Calculated properties

| formula | symmetry | system | method | remark | result | experiment |
|---|---|---|---|---|---|---|
| Al2PAs | R3m | +1.5% uniaxial strain along [11-20] | GFN1-xTB (tight binding) | - | average volume per atom 21.6 Å³ per atom | - |
| InCu7O4 | #12 | - | GGA-PBEsol | doubtful: the gap is so narrow that the bands may be inverted | harmonic mean of the directional hole effective masses 1.387 m0 | - |
| alpha-KHF2 | I4/mcm | +0.75% uniaxial strain along [110] | GGA-PBEsol | - | lattice parameter along the a axis 5.639 angstrom; unit cell dimension c 6.731 angstrom; ρ 2.424 g/cc; mean nearest-neighbour (NN) spacing 1.546 angstrom; shortest H–neighbor distance in the first coordination shell 1.148 angstrom; first-shell H bond distance (max.) 1.148 angstrom | unstrained KHF2 (I4/mcm): a = 5.668, c = 6.801 Å (X-ray diffraction); unstrained KHF2 (α, I4/mcm): density 2.37 g/cm³ (relative density) |
| TiPtGe | #216 | constrained to the HfPtGe lattice | GGA-PBEsol | - | theoretical direct band gap 1.586 eV | - |
| ZnGeN2 | #156 | - | revPBE | - | energy relative to the Ima2 phase -214.7 meV/atom | - |
| BaH2 | #62 | - | optB88-vdW | - | average volume per atom 18.5 Å³ per atom | volume 18.54 Å³/atom (diffraction) |
| BaSc2HfO6 | P4/mmm | on the lattice of BaAl2HfO6 | GGA-PBEsol | doubtful | harmonic mean of the directional hole effective masses 0.866 m0 | - |
| TiTa | #123 | - | LDA | - | heat of formation 0.12 eV/atom | - |